crystal	space group	system	method	calculated direct band gap [eV]	experimental value
(001) KZrF5 surface	Immm	film 4.6 angstroms in thickness	r²SCAN	6.431	-
(10-11) ilmenite-type ZnTiO3 surface	R-3	film 12.5 angstroms in thickness	HSE06	4.717	bulk ZnTiO3 (R-3): band gap = 3.1 eV
YMoN3	Ama2	-	PBEsol	1.250	-
(100) Rb2MgCl2I2 surface	I4/mmm	film 10.2 angstroms in thickness	HSE06	4.270	-
SrSnS2	Cm	-	GW (G0W0@PBE)	0.794	-
MgBeZnTe3	P3m1	(11-20) surface, 8.5 Å film	HSE06	3.158	-
(110) Sc2Zr2O7 surface	C2/m	film 5.3 angstroms in thickness	HSE06	5.207	-
(100) SrIn2I4 surface	C2/m	film 12.2 angstroms in thickness	PBEsol+D3(BJ)	2.596	-
Zr3S3Se2Te	Cm	sheet, 1 layer	HSE06+D3	0.792	-
TiRuO3	P21/m	(110) surface, 10.8 Å film	HSE06	1.902	-
InGaN2	-	(100) film, about 8 Å thick ({11-20} on the underlying hexagonal axes)	r²SCAN	0.926	-
(100) Ga2BN3 surface	Imm2	film 8.8 angstroms in thickness	HSE12s	3.527	-
(010) SrAuSbTe3 surface	P21/m	film 6.6 angstroms in thickness	HSE12	1.509	-
Bi2Te2Se	P21/m	-	PBEsol	0.562	Bi2Te2Se (kawazulite, rhombohedral tetradymite-type, R-3m): band gap = 0.3 eV (single crystal, 295 K, infrared reflectance with Kramers-Kronig analysis)
(010) ordered Sc2S2.5Se0.5 surface	C2/m	film 3.7 angstroms in thickness	N12-SX	2.692	-
Cs2PbCl2Br2	I4/mmm	-	HSE06	3.341	-